Computed values

We ran r²SCAN+rVV10 on Na₃SeS₂ (P6̄2m) and found that its net magnetic moment μ is 0.00 μ_B/atom.
We ran DFT (r2SCAN) on Mg₁₅Te₄Se₁₁ (P2₁) and found that its net magnetic moment μ is 0.00 μ_B/atom.
We ran band alignment in G0W0 (on r²SCAN's bands) on Bi₂OF₄(010) (Cmcm) (remark: the crystal distorts in a learned potential) and found that its quasiparticle ionisation energy (IE) from G_0W_0 is 9.28 eV and its E_vac − E_CBM (G0W0, most stable face) is 5.07 eV.
When CaPbS₂ (I4₁/amd) is calculated with r²SCAN+rVV10, the mass per unit volume is 5.24 g/cc, the energy relative to the most stable decomposition products is 19 meV atom⁻¹ and the E_coh per atom is 4.43 eV atom⁻¹.
When CaLa5Si12ON21 (P1) is calculated with an estimate of Ce³⁺'s light (r²SCAN+U ΔSCF and a learned potential's force constants), the predicted Stokes shift ΔS of the Ce³⁺ activator is 0.38 eV and the est. emission FWHM per band (Ce³⁺ doublet, 300 K) is 264 meV.
When MnFeCo(100) (P2₁/m) is calculated with DFT (r2SCAN), the specific surface energy is 2.07 J m⁻².
When MnVW₆Se₁₆ (Amm2) is calculated with r²SCAN+rVV10, the net magnetic moment μ is 0.00 μ_B/atom.
We ran DFT (r2SCAN) on NaLi₇V₈B₁₈F₂ (P3m1) and found that its mass per unit volume is 3.33 g/cc, its energy relative to the most stable decomposition products is 31 meV atom⁻¹, its E_coh per atom is 5.39 eV atom⁻¹ and its electronic density of states at the Fermi level N(E_F) is 0.33 per eV per atom.
We ran DFT (r2SCAN) on interstitial Ag in GaTiF7 (Imma) (remark: may include the filling of a band) and found that its binding energy of a single interstitial Ag atom is -0.75 eV.
When Ti2TaCN2 (P63/mmc) is calculated with DFT (r2SCAN), the mean atomic volume is 10.1 Å³ per atom.
We ran r²SCAN+rVV10 on K₂MgS₂ (Ibam) and found that its incompressibility is 29 GPa.
When Rh2Pd2ZnIn3 (Pn-3m) is calculated with r²SCAN+rVV10, the mass per unit volume is 10.78 g/cc, the energy relative to the most stable decomposition products is 52 meV atom⁻¹, the E_coh per atom is 4.28 eV atom⁻¹ and the electronic density of states at the Fermi level N(E_F) is 0.57 per eV per atom.